DFT results

La2Ga (space group Immm) by r2SCAN → energy above the convex hull 64 meV atom⁻¹, crystal binding energy relative to isolated atoms 4.00 eV atom⁻¹, density of states at the Fermi energy 0.81 per eV per atom, band-structure Sommerfeld coefficient γ_band 5.70 mJ/(mol K²), crystal density 6.51 g/cc
IrRu3O8 (space group Immm), iridium-193 Mössbauer spectra by r2SCAN → ΔE_Q(Ir) -3.44 mm/s, electric field gradient (EFG) V_zz at iridium nuclei -19.9 ×10²¹ V/m², asymmetry parameter of the electric field gradient at Ir 0.87
VCoSi (space group Pnma) by r2SCAN → V/N 11.9 Å^3/atom [observed: volume 12.23 Å³/atom (293 K, diffraction)]
ScCeRb2Se4 (space group P2/m) by HSE06 → computed minimum direct energy gap 2.55 eV